Simulation summary

Within r2SCAN+U, PuZrF6 (space group R-3m) is found to have a d_NN(Zr–F) of 2.03 Å and a d_NN(Pu–F) of 2.44 Å.
CrAlGe (space group Fdd2) was studied in r2SCAN meta-GGA, where its Ge 4p electron count per atom (filled states) equals 2.9 and its centre of gravity of the occupied Ge 4p states with respect to the Fermi energy equals -4.08 eV.
Nb3Fe8In (space group P3m1) was studied in r2SCAN meta-GGA, where its net magnetic moment μ equals 1.40 Bohr magnetons per atom.
Within r2SCAN meta-GGA, Sr6InSi2 (space group Immm) is found to have a volume magnetization μ_0M of 0.058 T and an electron spin polarisation at ε_F of 58 %.
Within r2SCAN meta-GGA, MnCu5Ga2 (space group P4/mmm) is found to have a ħω_p of 5.48 eV, a √⟨v_F²⟩ of 7.81 ×10⁵ m/s, a figure of merit ρ_0λ of 13.6 ×10⁻¹⁶ Ω m², a lowest Drude plasma frequency of 3.63 eV, a maximum plasma frequency of 6.20 eV and a ρλ product along the best axis of 10.9 ×10⁻¹⁶ Ω m².
Within r2SCAN+U, GdCu3Mn4O12 (space group Im-3) is found to have an average QTAIM charge of Gd of 2.17 e, an average QTAIM charge of Cu of 1.22 e, an average QTAIM charge of Mn of 1.97 e and an average QTAIM charge of O of -1.14 e.
Nb2Co2In (space group Cmmm) was studied in r2SCAN meta-GGA, where its d_NN(Co–Co) equals 2.44 Å, its d_NN(Nb–Co) equals 2.58 Å and its d_NN(Co–In) equals 2.59 Å.
Within r2SCAN + spin-orbit coupling, MgCrIn5 (space group P4/mmm) is found to have a Cr orbital magnetic moment (spin quantization axis along c) of -0.033 Bohr magnetons and a Cr orbital magnetic moment (spin quantization axis along a) of -0.024 Bohr magnetons.
K4AtO5 (space group I4) was studied in r2SCAN meta-GGA, where its energy above the convex hull equals 19 meV per atom, its ρ equals 3.98 g/cm^3 and its E_form (SOC) equals -1.180 eV per atom.
LaAg2Au2 (space group I4/mmm) was studied in r2SCAN meta-GGA, where its λ at the reflectance dip equals 670 nm and its R at the reflectance dip equals 55 %.
InNbO4 (space group Cmmm) was studied in r2SCAN + spin-orbit coupling, where its spin splitting ΔE_VB equals 0.00 meV, its spin-splitting parameter α of the valence band equals 0.00 eV Å, its conduction-band spin splitting equals 0.00 meV and its spin-splitting coefficient α for conduction electrons equals 0.00 eV Å.
(NH4)2HPO3·H2O (space group P21/c) was studied in r2SCAN+rVV10, where its formation energy equals -0.96 eV per atom.
Within r2SCAN meta-GGA, ScMn2Al4 (space group I4/mmm) is found to have a real part of the dielectric constant at a wavelength of 633 nm of 3.0 and an imaginary part of the dielectric function at 633 nm of 17.
Within r2SCAN meta-GGA, Zr2Fe2Zn (space group Immm) is found to have a d_NN(Fe–Fe) of 2.25 Å, a d_NN(Fe–Zn) of 2.52 Å and a d_NN(Zr–Fe) of 2.75 Å.
Within r2SCAN meta-GGA, Zr2GaP (space group Cmcm) is found to have an elastic stiffness C44 of 36.8 GPa, an elastic stiffness C55 of 131 GPa and an elastic stiffness C66 of 44.9 GPa.
RaFeTeO6 (space group P312) was studied in HSE06 hybrid DFT, where its max. abs. magnetic moment per Fe atom (within atomic spheres) equals 3.39 Bohr magnetons and its max. abs. magnetic moment per O atom (within atomic spheres) equals 0.11 Bohr magnetons.
Within r2SCAN+U, Li4CoPoO6 (space group C2) is found to have an energy above the convex hull of 41 meV per atom, a ρ of 5.54 g/cm^3 and an E_form (SOC) of -1.619 eV per atom.
Within r2SCAN meta-GGA, PdAu3Zn (space group P-1) is found to have a Zn quadrupolar coupling magnitude of 4.93 MHz and a highest-frequency Zn NQR line of 1.46 MHz.
Within HSE06 hybrid DFT, CuMg2V2O8 (space group P21/c) is found to have a max. abs. magnetic moment per Cu atom (within atomic spheres) of 0.75 Bohr magnetons.
Within r2SCAN+rVV10, EuAgBi (space group P63/mmc) (remark: metallic, and in good metals electrons carry most of the heat) is found to have a B/G ratio of 1.69, a v_l of 2.96 km s⁻¹, a shear sound velocity of 1.70 km s⁻¹, a Debye-averaged speed of sound of 1.89 km s⁻¹, a Debye temperature T_D of 186 K and a minimum phonon thermal conductivity of 0.39 W m⁻¹ K⁻¹.
ScNi5P (space group P4/mmm) was studied in r2SCAN meta-GGA, where its Sc 3d electron count per atom (filled states) equals 2.0, its centre of gravity of the occupied Sc 3d states with respect to the Fermi energy equals -2.77 eV, its Ni 3d electron count per atom (filled states) equals 8.9, its centre of gravity of the occupied Ni 3d states with respect to the Fermi energy equals -2.29 eV, its P 3p electron count per atom (filled states) equals 3.8 and its centre of gravity of the occupied P 3p states with respect to the Fermi energy equals -5.88 eV.
GeS (space group I4/m) was studied in r2SCAN+rVV10, where its electron density-of-states effective mass equals 2.5 m0, its effective DOS N_c (T = 300 K) equals 9.8e+19 cm⁻³, its CB1–CB2 separation equals 0.51 eV, its m_h equals 1.2 m0, its hole density-of-states effective mass equals 5.5 m0 and its N_V (300 K) equals 3.3e+20 cm⁻³. In experiments on GeS (orthorhombic layered, Pnma), the hole mass is 1.59 m_e (along b, 77 K, ARPES).
La2CoCuGe4 (space group Amm2) was studied in r2SCAN meta-GGA, where its partial DOS of La 5d states at E_F per eV and La atom equals 0.43, its partial DOS of La 4f states at E_F per eV and La atom equals 0.090, its partial DOS of Co 3d states at E_F per eV and Co atom equals 0.90, its partial DOS of Cu 3d states at E_F per eV and Cu atom equals 0.11, its partial DOS of Ge 4s states at E_F per eV and Ge atom equals 0.037 and its partial DOS of Ge 4p states at E_F per eV and Ge atom equals 0.24.
Ag2SnGeS4 (space group Ama2) was studied in r2SCAN meta-GGA, where its V_zz at the Ag nucleus equals 13.7 ×10²¹ V/m², its Ag quadrupolar asymmetry parameter η_Q equals 0.79, its V_zz at the Sn nucleus equals 5.65 ×10²¹ V/m², its Sn quadrupolar asymmetry parameter η_Q equals 0.57, its V_zz at the Ge nucleus equals -3.11 ×10²¹ V/m² and its Ge quadrupolar asymmetry parameter η_Q equals 0.71.
BaAgAu2In (space group I-4m2) was studied in r2SCAN meta-GGA, where its lightness (L*) equals 84, its CIELAB red-green coordinate a* equals 1, its CIELAB b* (+ yellow, − blue) equals 9 and its C*_ab equals 9.
Within r2SCAN meta-GGA, Nb3VRu2 (space group Cmmm) is found to have a reflectance (λ = 450 nm) of 58 %, a reflectance (λ = 550 nm) of 63 %, a reflectance (λ = 633 nm) of 63 % and a reflectance (λ = 650 nm) of 63 %.
V2RuPt (space group Cmmm) was studied in r2SCAN meta-GGA, where its N(E_F) including spin-orbit coupling equals 0.58 per eV per atom and its E_coh with spin-orbit coupling equals 5.59 eV per atom.
Within r2SCAN meta-GGA, Li6Eu2P5 (space group I4/mmm) is found to have a V_zz at the Eu nucleus of 6.72 ×10²¹ V/m², a Eu quadrupolar asymmetry parameter η_Q of 0.00, a Eu quadrupolar coupling magnitude of 147 MHz and a highest-frequency Eu NQR line of 44.0 MHz.
Mg4NiAu2 (space group R-3m) was studied in r2SCAN meta-GGA, where its mean Bader basin volume V_Bader of Mg equals 6.4 Å³, its mean Bader basin volume V_Bader of Ni equals 20.6 Å³ and its mean Bader basin volume V_Bader of Au equals 40.0 Å³.
TaRuRhPt (space group Pmmm) was studied in r2SCAN meta-GGA, where its imaginary dielectric function ε_2 (interband only) at 3 eV equals 31 and its imaginary dielectric function ε_2 (interband only) at 5 eV equals 12.
La4TiSn8 (space group Pmm2) was studied in r2SCAN meta-GGA, where its N(E_F) including spin-orbit coupling equals 0.51 per eV per atom.
Within r2SCAN+U+rVV10, LiIn2CrBr6 (space group P21/c) is found to have a net magnetic moment μ of 0.30 Bohr magnetons per atom.